Cs5RbFe2O5 (Cm) by r2SCAN → net moment 0.00 μB/atom
SnGeBi4Te8, sheet, +2.4% biaxial strain in its plane by HSE06@PBE → ionization energy 5.32 eV
PtCo3Ge2Si2 (Pm), +2% uniaxial deformation along [001] by WC → calculated band gap 0.00 eV
Sc2GaN3 (Immm), +3.6% uniaxial deformation along [100] by PBEsol → longest distance from Ga to its first shell of neighbours 2.206 Å, mean transverse strain -0.730 %
Cd2MnO4 (Fmmm), pressurized to 7.5 GPa by PBEsol → calculated band gap 0.00 eV
SnGe (P63/mmc) by PBE (remark: doubtful: it includes the strain energy of another functional's geometry) → energy relative to the zinc blende structure 171.2 meV/atom
Pt3Pd5Si4 (P3m1) by PBE → calculated band gap 0.00 eV
BPS4 (I222), biaxially strained by +3.6% in the (001) plane by r2SCAN+D3(BJ) → calculated band gap 2.35 eV; vs measured: unstrained BPS4 (alloy, Ibam): band gap 3.3 eV (UV-vis-NIR spectroscopy)
FeCo2 (C2/m) by PBE → net moment 1.88 μB/atom
KNaH2S2 (Pm) by revPBE (remark: doubtful: it includes the strain energy of another functional's geometry) → energy of formation -0.75 eV/atom
Sn3N4 (P31c) by PET-MAD-S 1.6+D3(BJ) (machine-learned potential) → volume 16.8 Å³/atom
Ca2H2ClBr (P4mm) by HSE06 → calculated band gap 5.23 eV
rock-salt LaTe (Fm-3m), biaxially strained by +1.5% in the (110) plane by r2SCAN → density of states within about 0.2 eV of the Fermi level 0.695 states/eV per atom, mean Fermi velocity 6.465 10⁵ m/s, energy relative to the unstrained cell 4.217 meV/atom, mean in-plane stress, positive in tension 1.291 GPa
HfTiO4 (I41/amd) by PBEsol → static permittivity 23.7; vs measured: HfTiO4 (phase not stated): static permittivity 34.6 (ceramic, furnace-cooled (low) form)
CsSbP2O8 (P-3) by optB88-vdW → volume 15.8 Å³/atom; vs measured: volume 15.50 Å³/atom (293 K, diffraction)
CdZnCl4, 2D sheet, under an in-plane biaxial strain of +1% by HSE06@PBE → ionization energy 8.99 eV
AlBP2 (P-3m1) by revTPSS → density of states within about 0.2 eV of the Fermi level 0.296 states/eV per atom
K2CdSe2O6 (R-3m), biaxially strained by -0.5% in the (0001) plane by PBEsol → volume 16.1 Å³/atom; vs measured: unstrained K2CdSe2O6 (R-3m): volume 16.14 Å³/atom (298 K, diffraction)
B2PN, 2D sheet by GFN1-xTB (tight binding) → mean electron mass 0.55 m_e
K3NaW2O6 (P-3) by HSE06@PBE → calculated band gap 3.25 eV
MnMoS3 (P21/m) by MACE-MPA-0 (machine-learned potential) (remark: not the ground state) → bulk modulus 29 GPa
MnSiO4 (Cmmm) by PBE (remark: not the ground state) → volume 8.8 Å³/atom
Cu2ZrP2 (P-3m1), biaxially strained by +1.6% in the (0001) plane by LDA → volume 15.1 Å³/atom
MnFeCo3Ni3 (P-4m2), -2% biaxial strain in the (001) plane by MEAM (force field) → energy relative to the unstrained cell 7.723 meV/atom, mean in-plane stress, positive in tension -5.648 GPa